Simulation summary

With LDA, we obtain for NbP (I4_1md, No. 109) an E_form of -1.12 eV atom⁻¹.

Calculations on KRbWCl6 (F-43m, No. 216) with r2SCAN yield an E_form of -1.54 eV atom⁻¹.

Calculations on ScInGa2N4 (P1) with PBE (remark: doubtful: it includes the strain energy of another functional's geometry) yield an E_form of -0.59 eV atom⁻¹.

Calculations on M-YTaO4 (C2/c, No. 15) with SevenNet-l3i5+D3(BJ) (machine-learned potential) yield an E_form of -3.31 eV atom⁻¹. In the lab, it shows a formation enthalpy of -2067 kJ/mol, or -3.571 eV/atom (powder, 298 K, oxide melt solution calorimetry).

With PBEsol, we obtain for Na4O12IBr3 (R3, No. 146) an E_form of -0.79 eV atom⁻¹.

Calculations on tetragonal BiOCl (P4/nmm, No. 129) with PBE+D3(BJ) yield an E_form of -1.39 eV atom⁻¹. In experiments on BiOCl (P4/nmm), the formation enthalpy is -366.9 kJ/mol (298.15 K).

With PET-MAD-S 1.6 (machine-learned potential), we obtain for Al3BN4 (P-6m2) (remark: doubtful: it includes the strain energy of another functional's geometry) an E_form of -0.75 eV atom⁻¹.

With PBE+D4, we obtain for Au3AgIn (P3m1, No. 156) (remark: doubtful: it includes the strain energy of another functional's geometry) an E_form of -0.01 eV atom⁻¹.

Calculations on NiPtCo2Al8 (P422, No. 89) with PBE yield an E_form of -0.49 eV atom⁻¹.

Calculations on Ti5AlI2 (I4/mmm, No. 139) with PET-OMat-S (machine-learned potential) (remark: doubtful: it includes the strain energy of another functional's geometry) yield an E_form of -0.34 eV atom⁻¹.

Calculations on TaW2ZrSe8 (Pmm2, No. 25) with MACE-MPA-0 (machine-learned potential) (remark: doubtful: it includes the strain energy of another functional's geometry) yield an E_form of -0.75 eV atom⁻¹.

With LDA, we obtain for Ge2BiSb3Te8 (Pm, No. 6) (remark: doubtful: it includes the strain energy of another functional's geometry) an E_form of 0.03 eV atom⁻¹.

Calculations on HgZnSSe (R3m, No. 160) with PBE (remark: doubtful: it includes the strain energy of another functional's geometry) yield an E_form of -0.45 eV atom⁻¹.

Calculations on PtPdRu2Ni2Si3 (Amm2, No. 38) with PBE (remark: doubtful: it includes the strain energy of another functional's geometry) yield an E_form of -0.53 eV atom⁻¹.

With PET-OMat-S (machine-learned potential), we obtain for ordered Ta0.75Nb0.25C (Pm-3m, No. 221) an E_form of -0.61 eV atom⁻¹.

Calculations on Ni3Ag3Al2 (Pmm2) with PBEsol (remark: doubtful: it includes the strain energy of another functional's geometry) yield an E_form of -0.08 eV atom⁻¹.